{"formula": "SnSe2", "case": "free-standing 2D crystal", "xc": "HSE06@PBE", "ionization potential [eV]": 6.5}
{"formula": "AlFeSm2", "sg": "Pbcm", "xc": "PBE", "volume [Å³/atom]": 23}
{"formula": "SnAl2Ga2O8", "sg": "C2/m", "xc": "HSE06@PBE", "calculated band gap [eV]": 4.5}
{"formula": "Mo3TiN4", "sg": "P2/m", "case": "-2.4% biaxial strain in the (100) plane, other dimensions held", "xc": "r2SCAN", "density of states within about 0.2 eV of the Fermi level [states/eV per atom]": 0.406, "energy relative to the unstrained cell [meV/atom]": 33.91, "mean in-plane stress, positive in tension [GPa]": -23.80}
{"formula": "Ga4Al2N3As3", "sg": "P3m1", "xc": "r2SCAN", "formation energy [eV/atom]": -0.4}
{"formula": "w-AlN", "xc": "HSE03", "calculated band gap [eV]": 5.3, "experiment": "band gap 6.1 eV"}
{"formula": "SiC", "sg": "Iba2", "xc": "PET-OMAD-S (machine-learned potential)", "volume [Å³/atom]": 10, "experiment": "SiC (R3m): volume 10.33 Å³/atom (diffraction)"}
{"formula": "beta-Ge3N4", "sg": "P6_3/m", "xc": "HSE06@PBE", "calculated smallest direct gap [eV]": 3.261}
{"formula": "HfTa2Si6", "sg": "C222", "case": "on the lattice of Ta2VSi6", "xc": "PBEsol", "mean distance to the nearest neighbour [Å]": 2.530, "mean distance from the Hf site to its 10 nearest neighbours [Å]": 2.659}
{"formula": "fluorite-type Sn2Pt", "xc": "PBE", "elastic constant C44 [GPa]": 20.35}
{"formula": "C15 Laves phase BaPd2", "sg": "Fd-3m", "case": "on the lattice of BaRh2", "xc": "PBE", "longitudinal speed of sound in a polycrystal [km/s]": 3.934, "transverse speed of sound in a polycrystal [km/s]": 1.915, "elastic Debye temperature [K]": 231.3}
{"formula": "ordered Sc0.75In0.25N", "sg": "C2/m", "xc": "PBEsol", "density [g/cm³]": 5.524, "mean distance to the nearest neighbour [Å]": 2.217, "lattice constant a [Å]": 10.55, "lattice constant b [Å]": 3.201, "lattice constant c [Å]": 5.524, "β of the conventional cell [°]": 99.72}
{"formula": "WTaCN", "sg": "Pmm2", "xc": "PBEsol", "remark": "without LO-TO splitting", "highest zone-center phonon [cm-1]": 684}
{"formula": "Ga2In2N3As", "sg": "Pm", "case": "-0.75% uniaxial strain along [100]", "xc": "PBE", "volume [Å³/atom]": 16}
{"formula": "Ta2Se5", "sg": "Cmmm", "xc": "r2SCAN", "density of states within about 0.2 eV of the Fermi level [states/eV per atom]": 0.570}
{"formula": "MnCoAs2", "sg": "Pmn2_1", "xc": "PBE", "lattice constant a [Å]": 3.452, "lattice constant b [Å]": 5.376, "lattice constant c [Å]": 5.967, "density [g/cm³]": 7.910, "mean distance to the nearest neighbour [Å]": 2.342, "shortest distance from Co to its first shell of neighbours [Å]": 2.349}
{"formula": "ZrSi", "sg": "P6_3/mmc", "case": "+1.6% biaxial strain in the (0001) plane", "xc": "r2SCAN", "remark": "doubtful: the k-mesh, or the interpolation on it, may be too coarse", "density of states within about 0.2 eV of the Fermi level [states/eV per atom]": 0.274, "mean Fermi velocity [10⁵ m/s]": 5.237}
{"formula": "ordered In0.875Al0.125As", "sg": "Pmm2", "xc": "HSE06", "calculated smallest direct gap [eV]": 0.669}
{"formula": "TaZrHfN3", "sg": "P-3m1", "xc": "MACE-MPA-0 (machine-learned potential)", "lowest optical phonon at the zone centre (negative if imaginary) [cm⁻¹]": 43.39}
{"formula": "MnFePtNi5", "sg": "P4/mmm", "xc": "MACE-MPA-0 (machine-learned potential)", "bulk modulus [GPa]": 198}
{"formula": "TiGeSiO6", "sg": "P2", "case": "-3% uniaxial strain along [010], other dimensions held", "xc": "r2SCAN", "remark": "doubtful", "electron effective mass [m_e]": 3.50}
{"formula": "MnP-type NiSi", "sg": "Pnma", "case": "+3% biaxial strain in the (001) plane", "xc": "PET-OMat-S (machine-learned potential)", "remark": "without LO-TO splitting", "highest zone-center phonon [cm-1]": 389, "experiment": "NiSi (Pnma): highest zone-centre phonon 398 cm⁻¹ (film, Raman scattering at room temperature)"}
{"formula": "ordered AlP0.5Sb0.5", "sg": "P3m1", "case": "-0.5% uniaxial strain along [11-20]", "xc": "PBEsol", "lowest optical phonon at the zone centre (negative if imaginary) [cm⁻¹]": 63.02}
{"formula": "TiHf2Ba3O9", "sg": "P4/mmm", "xc": "r2SCAN", "calculated smallest direct gap [eV]": 2.414}
{"formula": "ordered Zr0.5Ti0.5O2", "sg": "Cmmm", "case": "+2.4% biaxial strain in the (001) plane", "xc": "PET-MAD-S 1.6 (machine-learned potential)", "energy relative to the unstrained cell [meV/atom]": 14.26, "mean in-plane stress, positive in tension [GPa]": 7.891}
{"formula": "ordered WS1.5Se0.5", "sg": "P-3m1", "xc": "rev-vdW-DF2", "density [g/cm³]": 8.050, "mean distance to the nearest neighbour [Å]": 2.439, "lattice constant a [Å]": 3.203, "lattice constant c [Å]": 25.20}
{"formula": "Ni2Y2SiTe", "sg": "R3m", "xc": "LDA", "lattice constant a [Å]": 4.287, "lattice constant c [Å]": 21.30, "density [g/cm³]": 6.627, "mean distance to the nearest neighbour [Å]": 2.563, "shortest distance from Y to its first shell of neighbours [Å]": 2.454, "longest distance from Y to its first shell of neighbours [Å]": 3.135}
{"formula": "TaMo", "sg": "Cmmm", "case": "+1.2% shear strain between [100] and [010]", "xc": "PET-MAD-S 1.6 (machine-learned potential)", "remark": "without LO-TO splitting", "highest zone-center phonon [cm-1]": 187}
{"formula": "ordered In0.5Ga0.5P", "sg": "P3m1", "case": "+3% biaxial strain in the (0001) plane", "xc": "GFN1-xTB (tight binding)", "lowest optical phonon at the zone centre (negative if imaginary) [cm⁻¹]": 42.49}
{"formula": "Ni5Co6Ru3", "sg": "P3m1", "xc": "PBE", "density of states within about 0.4 eV of the Fermi level [states/eV per atom]": 1.253, "spin polarisation near the Fermi level [%]": -25.40, "largest spin moment on one atom [μB]": 1.732}
{"formula": "ordered In2S1.5Se1.5", "sg": "R32", "xc": "PET-MAD-S 1.6 (machine-learned potential)", "formation energy [eV/atom]": -0.7}
{"formula": "Al2LuLaO6", "sg": "R32", "xc": "optB88-vdW", "formation energy [eV/atom]": -3.6}